Computed values

tetragonal Ba2CuN2 (I4/mmm)
functional: HSE06
remark: doubtful: it includes the strain energy of another functional's geometry
energy of formation: -0.2 eV per atom

orthorhombic KBeBr3 (Cmc2_1)
functional: MS1
energy of formation: -1.5 eV per atom

tetragonal PdNiGe (P4/nmm), (110) plane strained biaxially by -0.75%
functional: GGA-PBEsol
volume: 13 Å³ per atom

orthorhombic MgCu2Zn (Cmmm), at the lattice parameters of MgPd2Zn
functional: r²SCAN
mean distance to the nearest neighbour: 2.678 Å
mean distance from the Cu site to its 12 nearest neighbours: 2.775 Å

2H-WS2 (P63/mmc), at 4.5 GPa
functional: rev-vdW-DF2
volume: 17 Å³ per atom
experiment: WS2 (P63/mmc) at ambient pressure: volume = 17.68 Å³/atom (diffraction)

orthorhombic CdMg2OTe2 (C222)
functional: MN15-L
density of states within about 0.2 eV of the Fermi level: 0.048 states/eV per atom

orthorhombic BeZnS2 (Pmc2_1)
functional: GGA-PBEsol
bulk modulus: 87 GPa

monoclinic CuAgGa2Br8 (C2), at a pressure of 3 GPa
functional: r²SCAN
volume: 27 Å³ per atom